Computed values

DFT-HSE06 gives NaOH [Pbcm] an ε_inf of 2.24, a lowest zone-center optical phonon frequency of 96 cm^-1 and a top of the phonon spectrum at Γ with the LO–TO correction applied of 3808 cm^-1.
DFT-PBEsol predicts that Hg3Tl [Pm-3m] has a cell volume per atom of 25.1 Å³ per atom. When it is measured, the volume is 24.72 Å³/atom (diffraction).
DFT-r2SCAN gives Ir5CuZn2B2 [P4/mbm] a theoretical density of 15.70 g cm⁻³, an E_hull (compound itself excluded from the hull) of 68 meV/atom, an atomisation energy per atom of 5.67 eV atom⁻¹ and a DOS at E_F of 0.36 per eV per atom.
DFT-HSE06 gives Rb2InSbO3 [R3m] a cell volume per atom of 24.0 Å³ per atom.
DFT-r2SCAN predicts that LiRuSn4 [I4/mcm] has a flat-surface solar absorptance of 46 %, a plasmonic FOM (−Re ε/Im ε) at 250 nm of 0.70, a power reflection coefficient at 250 nm of 61 % and a daylight transmittance at a film thickness of 10 nm of 17 %.
r2SCANh gives BaAs2Te2S2 [P-1] a total magnetic moment per atom of 0.00 μB per atom.
DFT-r2SCAN predicts that NbOsSn [F-43m] has an E_f of -0.10 eV atom⁻¹.
DFT-r2SCAN gives La2Ga3Ge4 [Cmce] a theoretical density of 6.76 g cm⁻³, an E_hull (compound itself excluded from the hull) of 86 meV/atom, an atomisation energy per atom of 4.04 eV atom⁻¹ and a DOS at E_F of 0.25 per eV per atom.
DFT-r2SCAN predicts that MgGeTe2 [R-3m] has an ε_inf of 16.30.
scattering in proportion to the density of states in r2SCAN with spin-orbit coupling gives RbLiCd2Bi2 [P-3m1] (temperature: 300) a thermoelectric power of the undoped compound at room temperature, with relaxation time inversely proportional to the density of states of -131 uV/K.
DFT-r2SCAN gives LaSi2 [P6/mmm] a theoretical density of 4.98 g cm⁻³, an E_hull (compound itself excluded from the hull) of 33 meV/atom, an atomisation energy per atom of 5.09 eV atom⁻¹ and a DOS at E_F of 0.69 per eV per atom. Experiment gives LaSi2 (α-ThSi2 type, I41/amd) a density of 5.05 g/cm³.
DFT-r2SCAN predicts that Th3P4-type La3S4 has a total magnetic moment per atom of 0.00 μB per atom.
DFT-HSE06 predicts that ZnGa2P4 [C2/c] has a computed direct gap E_g^dir of 1.24 eV.
DFT-r2SCAN gives Li2TiTeO6 [R3] a total magnetic moment per atom of 0.00 μB per atom.
DFT-PBE predicts that BiCuTe2 [P3m1] has a theoretical density of 7.24 g cm⁻³, an E_hull (compound itself excluded from the hull) of 33 meV/atom and an atomisation energy per atom of 2.85 eV atom⁻¹.
DFT-r2SCAN predicts that SrAlSiH [P3m1] has an E_f of -0.53 eV atom⁻¹.
optB86b-vdW gives Lu2ZrO2I4 [P3m1] a theoretical density of 7.22 g cm⁻³.
DFT-r2SCAN gives Ti2GeSi3 [C2] a theoretical density of 4.85 g cm⁻³, an E_hull (compound itself excluded from the hull) of 67 meV/atom, an atomisation energy per atom of 5.01 eV atom⁻¹ and a DOS at E_F of 0.36 per eV per atom.
DFT-PBEsol predicts that La2NiGeP [P63/mmc] has a theoretical density of 6.37 g cm⁻³ and a DOS at E_F of 0.75 per eV per atom.
DFT-r2SCAN predicts that epsilon-HfH2 [I4/mmm] has a cell volume per atom of 8.6 Å³ per atom. When it is measured, the volume is 8.79 Å³/atom (diffraction).
r2SCAN+rVV10 gives CsMo4S8 [P-1] a theoretical density of 4.04 g cm⁻³, an E_hull (compound itself excluded from the hull) of 54 meV/atom, an atomisation energy per atom of 4.79 eV atom⁻¹ and a DOS at E_F of 0.16 per eV per atom.
DFT-HSE06 gives Sc2S3 [C2/m] a computed direct gap E_g^dir of 2.53 eV, a theoretical density of 2.91 g cm⁻³ and an E_hull (compound itself excluded from the hull) of -138 meV/atom. When Sc2S3 (Fddd) is measured, the band gap is 2.8 eV. When Sc2S3 (orthorhombic, Fddd) is measured, the density is 2.91 g/cm³ (298 K).
r2SCAN+rVV10 gives GdFeO3-type BaZrS3 a cell volume per atom of 24.9 Å³ per atom.
DFT-PBEsol predicts that YTe2 [P4/nmm] has an electrical resistivity of a square nanowire 8 nm wide at room temperature of 45.0 uOhm cm.
r2SCAN+D4 gives GeBrCl [P3m1] a cell volume per atom of 27.9 Å³ per atom.
DFT-PBEsol predicts that NaAlS2 [I4/mcm] has a cell volume per atom of 19.4 Å³ per atom.
DFT-r2SCAN predicts that Li4ZnP2 [R3m] has a bulk modulus B of 54 GPa.
DFT-HSE06 gives BaCu2S2 [Pnma] a computed direct gap E_g^dir of 2.07 eV. Measurements on it find a band gap of 2.3 eV (α).
DFT-r2SCAN predicts that Zn2SiO4 [I-42m] has an E_f of -2.23 eV atom⁻¹. Experiment gives Zn2SiO4 (R-3) a formation enthalpy of -1636.7 kJ/mol (298 K).
DFT-r2SCAN gives PbGaBr3 [R3c] a total magnetic moment per atom of 0.00 μB per atom.
r2SCAN+rVV10 gives In3I2Cl [C2/m] an electron band mass of 0.27 m0.
DFT-PBEsol predicts that Ca2AuGe [Amm2] has a total magnetic moment per atom of 0.00 μB per atom.